First-principles data

Crystal & Symmetry & System & Method & Result & experiment \\
\hline
Th2S3-type Ti₂O₃ & - & - & MACE-MPA-0 (machine-learned potential) & volume 9.1 Å³/atom & Ti2O3 (R-3c): volume 10.53 Å³/atom (diffraction) \\
rhombohedral V₂O₃ (0001) & - & 4.8 Å film & AM05 & density of states within about 0.2 eV of the Fermi level 0.685 states/eV per atom; spin polarisation near the Fermi level 86.12 %; largest spin moment on one atom 2.166 μB & - \\
Si₃CO₈ & C2 & substitutional In impurity at the Si site (site 2 of 2), 1 in 12 & PBEsol & substitution energy 6.48 eV & - \\
ordered Ga₀.₅Al₁.₅O₃ & R3 & neutral Ga vacancy defect, 40-atom cell & PBE & net spin moment of the cell 3 μB; largest spin moment on one atom 0.285 μB & - \\